First-principles data

When TiReS4 in P-6m2 (at 2 GPa) is calculated with rev-vdW-DF2, the net moment is 0.05 μB per atom.

When a nanosheet of Mo2SSe3 (uniaxial Δa/a_0 = +4%, with a the shortest lattice vector) is calculated with DFT-HSE06 (remark: doubtful), the ionization potential is 5.79 eV.

When Pd6Si2Ge in P-6 is calculated with MS2, the calculated band gap is 0.00 eV.

When Ti2CoZnCa6O12 in R32 is calculated with SevenNet-l3i5 (machine-learned potential), the lowest optical phonon at the zone centre (negative if imaginary) is 81.84 cm⁻¹.

When α-MnTe in P63/mmc (no spin) is calculated with DFT-PBEsol, the volume is 17.0 Å³ per atom. Measurements on MnTe (P63/mmc) find a volume of 24.89 Å³/atom (diffraction).

When InGa3As4 in Pm is calculated with SevenNet-0+D3(BJ) (machine-learned potential), the volume is 24.2 Å³ per atom.

We ran B3LYP on GaInN2 in P3m1 and found that its calculated smallest direct gap is 1.833 eV. In experiments on In0.5Ga0.5N (alloy, wurtzite, P63mc), the band gap is 1.75 eV (film, 295 K, optical absorption).

We ran DFT-r2SCAN on Al4AsSb3 in Cmmm (at 6 GPa) and found that its longest distance from Al to its first shell of neighbours is 3.358 Å and its change in volume is -7.632 %.

When Zn4CdMgO6 in Cm is calculated with vdW-DF2 (remark: doubtful: it includes the strain energy of another functional's geometry), the energy of formation is -1.83 eV per atom.

We ran DFT-r2SCAN on Sc5In2N7 in C2/m (-1.5% biaxial strain in the (001) plane) and found that its mean electron mass is 0.41 electron masses.

When Al2RuCo in P4/mmm (-3% uniaxial strain parallel to [001]) is calculated with DFT-PBEsol, the mean transverse strain is 0.950 %.

We ran PET-OMAD-S+D3(BJ) (machine-learned potential) on GaScN2 in R-3m and found that its volume is 10.1 Å³ per atom.

When CdZn4Se5 in I-4m2 (-2.4% biaxial strain in the (001) plane) is calculated with DFT (LDA), the calculated band gap is 0.93 eV. Measurements on Cd0.2Zn0.8Se (alloy, zincblende, F-43m) find a band gap of 2.37 eV (film, 300 K, spectroscopic ellipsometry).

We ran DFT-PBE on Ni2PrBGe in Cmcm and found that its volume is 15.4 Å³ per atom.

When Ti2TaHf3N6 in C2/m (-4.5% equibiaxial strain in (001)) is calculated with PET-OMAD-S (machine-learned potential), the volume is 10.0 Å³ per atom.

We ran DFT-PBEsol on LiC in Immm and found that its volume is 11.4 Å³ per atom. Experimentally, it has a volume of 11.99 Å³/atom (diffraction).